First-principles data

MoCu2Se4 (space group I-42m), freestanding sheet, 4 monolayers
functional: HSE
calculated band gap: 1.65 eV

ZnPt6Sc (space group P4/mmm), Mg_Zn defect, site fraction 1/4
functional: GGA-PBEsol
average DOS within approximately ±0.4 eV of the Fermi level: 0.676 states/eV per atom

Ag2BrCl3 (space group Pm), sheet, 3 layers
functional: LDA
cleavage energy: 0.25 J/m^2

MnFe2Pt2Ni5 (space group C2/m)
functional: r2SCAN+rVV10
average DOS within approximately ±0.4 eV of the Fermi level: 0.557 states/eV per atom
spin polarization near the Fermi level: -46.91 %
maximum atom-resolved spin moment: 3.712 μB

(11-20) NiBaGe2 surface (space group R-3m), d_slab = 4.1 Å
functional: r2SCAN+rVV10
vacuum work function: 3.01 eV

ZnPt4La (space group F-43m), Ag_Pt defect, site fraction 1/16
functional: r2SCAN+rVV10
substitutional energy: 0.94 eV

W2NbS3Te3 (space group Cm)
functional: MACE-MPA-0 (machine-learned potential)
remark: doubtful: it includes the strain energy of another functional's geometry
formation enthalpy: -0.49 eV atom⁻¹

(010) Zn2Hg3SeTe4 surface (space group Imm2), d_slab = 8.9 Å
functional: GGA-PBEsol
electron affinity χ: 4.19 eV

Si4GeSn3 (space group P3m1), neutral Ge-on-Si antisite (site 3 of 4), 32-atom cell, from the pure elements
functional: r²SCAN
E_form: -0.12 eV

CaBi2O4 (space group C2/m), Zr substituting for Bi, 1 in 8
functional: SCAN0
remark: doubtful
total magnetization of the cell: 0.000 μB
maximum atom-resolved spin moment: 0.000 μB

Cd2OsC6N6 (space group P-31m), S_N defect, site fraction 1/18
functional: mBEEF
total magnetization of the cell: 1 μB
maximum atom-resolved spin moment: 0.348 μB

WZn2MgN4 (space group I-42m)
functional: r²SCAN
remark: doubtful
reciprocal of the direction-averaged inverse hole effective mass: 0.880 m0

SnHgS2 (space group P-3m1), (10-10) surface, 12.6 Å film
functional: HSEsol
ionization potential: 5.59 eV

Sn2VS5Se (space group Cm)
functional: vdW-DF
average DOS within approximately ±0.2 eV of the Fermi level: 0.369 states/eV per atom
spin polarization near the Fermi level: 85.75 %
maximum atom-resolved spin moment: 1.117 μB

AgCuPS4 (space group I-4), neutral Ag vacancy, 35-atom cell
functional: LDA
average DOS within approximately ±0.4 eV of the Fermi level: 0.590 states/eV per atom

SnTiS3Se (space group Cm)
functional: rVV10
average DOS within approximately ±0.2 eV of the Fermi level: 0.337 states/eV per atom

Hf6N2O (space group P-31m), neutral V_N defect, 27-atom host supercell
functional: r2SCAN-L
average DOS within approximately ±0.4 eV of the Fermi level: 0.568 states/eV per atom

MnTiO4 (space group Cccm), neutral H_i defect, 36-atom simulation cell, with respect to the elemental phases
functional: GGA-PBEsol
E_form: 1.61 eV

Ga3PAs2 (space group P3m1), Te_P defect (site 2 of 2), with 16.7% tellurium
functional: HSE
calculated largest energy gap near the Fermi level: 1.312 eV
calculated energy gap between occupied and unoccupied states: 0.000 eV

cubic stannous telluride
functional: BEEF-vdW
average volume per atom: 34.1 Å³/atom
experiment: volume 31.11 Å³/atom (diffraction)

(11-20) Zn2LaSrSi2 surface (space group P-3m1), d_slab = 8.4 Å
functional: r²SCAN
vacuum work function: 3.24 eV

FeVSc2O6 (space group P21/c)
functional: WC
average DOS within approximately ±0.4 eV of the Fermi level: 0.705 states/eV per atom
spin polarization near the Fermi level: 1.48 %
maximum atom-resolved spin moment: 3.477 μB

CuRbC2 (space group P42/mmc)
functional: N12-SX
calculated largest energy gap near the Fermi level: 3.013 eV
calculated energy gap between occupied and unoccupied states: 3.013 eV

ZnTiSc2N (space group P2/m), Al_Zn defect, site fraction 1/6
functional: r²SCAN
substitutional energy: -0.50 eV